Calculated properties

monoclinic InAlCl6 (space group C2) | PET-MAD-S 1.6+D3(BJ) (machine-learned potential) | lowest ω_opt(Γ) (< 0 if imaginary): 83.09 cm⁻¹
rhombohedral AuAgF6 (space group R-3) | DFT (PBEsol) | lowest ω_opt(Γ) (< 0 if imaginary): 39.74 cm⁻¹
rhombohedral FeZn5 (space group R32) | HSE06 hybrid DFT (remark: not the ground state; without LO-TO splitting) | highest optical phonon frequency at Γ: 204 cm⁻¹
Mo2GaC (space group R3m) | HSE03 | DOS near EF (about ±0.2 eV): 0.406 states/eV per atom | average electron speed at the Fermi level: 5.446 10⁵ m/s
orthorhombic Ru2IrZn6Pd3 (space group Cmmm) | vdW-DF-C09 | DOS near EF (about ±0.4 eV): 0.683 states/eV per atom
tetragonal YSi2NbO8 (space group I-4m2) | LAK (remark: doubtful: it includes the strain energy of another functional's geometry) | formation energy per atom: -3.18 eV/atom
kagome iron germanide | WC | net magnetic moment μ: 0.71 μB per atom [lab value: FeGe (P213): net moment = 0.5 μB/atom (on a bulk sample)]
monoclinic KNa2POS3 (space group Cm), at 1.5 gigapascals | SevenNet-l3i5 (machine-learned potential) | mean atomic volume: 21.3 Å³/atom
monoclinic Zn2SnSe3S (space group Cm) | M06-SX | mean atomic volume: 24.6 Å³/atom
triclinic BeAlGaTe3Se (space group P1) | OFR2 | hole effective mass mh* harmonically averaged over directions: 0.312 m0 | enthalpy of mixing ΔH_mix from the P1 end members BeAl2Te3Se and BeGa2Te3Se: 1.937 meV per atom
monoclinic ZnCdSSe (space group Cm), (001) in-plane biaxial strain of -0.5% | HISS | calculated band gap: 2.55 eV [lab value: Cd0.5Zn0.5S0.5Se0.5 (wurtzite, P63mc): band gap = 2.43 eV (film, 300 K, optical transmission)]
trigonal CaCu2As2 (space group P-3m1) | WC | calculated band gap: 0.00 eV
orthorhombic Ag3Pt5 (space group Amm2) | HSE06 hybrid DFT | mean atomic volume: 15.9 Å³/atom
monoclinic Sc8Si3C3 (space group C2) | HSE06 hybrid DFT | formation energy per atom: -0.59 eV/atom
LuRu2 (space group Fd-3m) | r2SCAN meta-GGA | DOS near EF (about ±0.2 eV): 1.051 states/eV per atom | isotropically averaged Drude plasma energy: 3.945 eV | orientation-averaged ρλ product: 12.33 10⁻¹⁶ Ω m²
tetragonal Cu2HgPbS4 (space group I-42m) | PET-OMat-S (machine-learned potential) | mean atomic volume: 22.8 Å³/atom
monoclinic RbKAuP (space group P21/m) | PET-OMAD-S (machine-learned potential) | lowest ω_opt(Γ) (< 0 if imaginary): 42.30 cm⁻¹
orthorhombic Ti3Pt3SnSi2 (space group Imm2) | BEEF-vdW | calculated band gap: 0.83 eV
tetragonal Lu2Hf2O5Se2 (space group I4/mmm) | DFT-LDA | CBM effective mass: 0.57 m0
monoclinic MgHgZnTe3 (space group Cm) | r2SCAN meta-GGA | CBM effective mass: 0.11 m0
monoclinic Mg3Cd2 (space group C2/m) | DFT-LDA | DOS near EF (about ±0.4 eV): 0.329 states/eV per atom
cubic CuAl3 (space group Pm-3m), keeping the TiAl3 lattice | DFT (PBEsol) | room-temperature resistivity: 6.3 μΩ·cm
theta-TaN (space group P-6m2), -0.75% biaxial strain in the (10-10) plane | HSE06 hybrid DFT | lowest ω_opt(Γ) (< 0 if imaginary): 549.2 cm⁻¹
HfTaMo2 (space group P4/mmm) | WC | mean atomic volume: 17.1 Å³/atom
orthorhombic CdGePAs (space group I212121) | SCAN+rVV10 | mean atomic volume: 23.5 Å³/atom
Hf3NbCN3 (space group Amm2) | r2SCAN+D3(BJ)-ATM | calculated band gap: 0.00 eV
monoclinic SnSTe (space group C2/m) | rVV10 | mean atomic volume: 29.3 Å³/atom
tetragonal Hf2Sn (space group I4/mmm) | DFT (PBEsol) | orientation-averaged ρλ product: 27.16 10⁻¹⁶ Ω m² | ab-plane ρ × λ: 36.05 10⁻¹⁶ Ω m² | ρ0λ along c: 18.18 10⁻¹⁶ Ω m² | Poisson's ratio νH in the Hill approximation: 0.323
GaHBr (space group C2/m) | HSE06 hybrid DFT (remark: doubtful: it includes the strain energy of another functional's geometry) | formation energy per atom: -0.37 eV/atom
monoclinic MoRh (space group P2/m) | r2SCAN meta-GGA | calculated band gap: 0.00 eV [lab value: MoRh (phase not stated): band gap = 0 eV (a metal, no gap)]
trigonal GaBAsSb (space group P3m1) | HSE06 hybrid DFT (remark: doubtful: it includes the strain energy of another functional's geometry) | formation energy per atom: 0.16 eV/atom
Co2PdPtNi8 (space group C2/m) | rVV10 | DOS near EF (about ±0.4 eV): 1.400 states/eV per atom | spin polarization around the Fermi energy: -64.61 % | largest atomic spin magnetic moment: 1.775 Bohr magnetons